Hf2ZrTaW4Si4 (space group Aem2), 2 + 2 superlattice by HSE06 -> mean atomic volume 16 A^3/atom
LaYZn₂As₂O₂ (space group P4mm, tetragonal), 1/1 SL by LDA+U -> mean atomic volume 17 A^3/atom
Y₄CdAuZn₂ (space group Pmm2, orthorhombic), 1/1 SL by PBEsol -> mean atomic volume 23 A^3/atom
RuPSe (space group P21/c) by PBEsol -> mean atomic volume 16 A^3/atom
Lu₂H₂ClI₃ (space group P3m1, trigonal) by HSE06+D3 -> mean atomic volume 24 A^3/atom
Y₂Si₃Ge₃ (space group Amm2, orthorhombic), 1/1 SL by MACE-MPA-0 (machine-learned potential) -> mean atomic volume 20 A^3/atom
chalcopyrite magnesium germanium diarsenide by PBEsol -> mean atomic volume 25 A^3/atom
NaAgCdS₂ (space group P3m1, trigonal) by r2SCAN-L -> mean atomic volume 22 A^3/atom
Y2Ni2Cu2ZnCd (space group Pc), 2 + 2 superlattice by r²SCAN -> mean atomic volume 18 A^3/atom
Hf₄Os₂Al₃In₃ (space group P6̄m2, hexagonal), 1/1 SL by MS0 -> mean atomic volume 18 A^3/atom
BaSrCaSnO (space group Pmmm, orthorhombic), 3/3 SL by r²SCAN -> mean atomic volume 28 A^3/atom
AgIn₃SbAsSe₂ (space group Pm, monoclinic), 2/2 SL by r²SCAN -> mean atomic volume 30 A^3/atom
Cu3Au-type TiPt₃ by PBEsol -> mean atomic volume 15 A^3/atom; vs experimental value: volume = 14.80 Å³/atom (diffraction)
Nb₂Al₃Pt₃ (space group Pmmn, orthorhombic), 2/2 SL by PBEsol -> mean atomic volume 15 A^3/atom
BGe₂As (space group I4̄2d, tetragonal) by r²SCAN -> mean atomic volume 18 A^3/atom
Na₂SrCaSb₂ (space group P4̄m2, tetragonal), 1/1 SL by r2SCAN+D3(BJ) -> mean atomic volume 34 A^3/atom
GdNiGe (space group P6₃/mmc, hexagonal) by PBEsol -> mean atomic volume 18 A^3/atom
BaSrAu₂Si₂ (space group P6̄m2, hexagonal), 3/3 SL by r²SCAN -> mean atomic volume 26 A^3/atom
anatase-type stannic oxide by LDA -> mean atomic volume 13 A^3/atom; vs experimental value: SnO2 (P42/mnm): volume = 11.92 Å³/atom (diffraction)
ScGaGeTe (space group P2/m, monoclinic), 1/1 SL by r²SCAN -> mean atomic volume 23 A^3/atom
TaNbWAl (space group P4/mmm), 2 + 2 superlattice by r²SCAN -> mean atomic volume 17 A^3/atom
potassium tantalum oxide (space group Pm3̄m, cubic) by PET-OMAD-S (machine-learned potential) -> mean atomic volume 13 A^3/atom; vs experimental value: volume = 12.69 Å³/atom (298 K, diffraction)
GdAl₂ (space group P6/mmm, hexagonal) by PBEsol -> mean atomic volume 21 A^3/atom
BaAt2 (space group P-3m1) by rev-vdW-DF2 -> mean atomic volume 54 A^3/atom
Ba₂Au₂GaSn (space group P2₁/c, monoclinic), 2/2 SL by r²SCAN -> mean atomic volume 27 A^3/atom
Tl₂K₂SeS (space group Pmc2₁, orthorhombic), 1/1 SL by r²SCAN -> mean atomic volume 32 A^3/atom
CsKNb₂N₄ (space group F4̄3m, cubic) by HSE06 -> mean atomic volume 22 A^3/atom
Pd₂AgHg (space group P4/mmm, tetragonal) by HSE06 -> mean atomic volume 17 A^3/atom
SrPbBr (space group R-3m) by SevenNet-l3i5 (machine-learned potential) -> mean atomic volume 35 A^3/atom
Hf6GeBi2 (space group P-6) by GAM (remark: doubtful: it relaxed to a cell whose proportions differ from the given one's by over 8%) -> mean atomic volume 22 A^3/atom
2H-germanium carbide by PBEsol -> mean atomic volume 12 A^3/atom
CsKAu₂Cl₈ (space group P1̄, triclinic), 2/2 SL by PET-OMAD-S+D3(BJ) (machine-learned potential) -> mean atomic volume 27 A^3/atom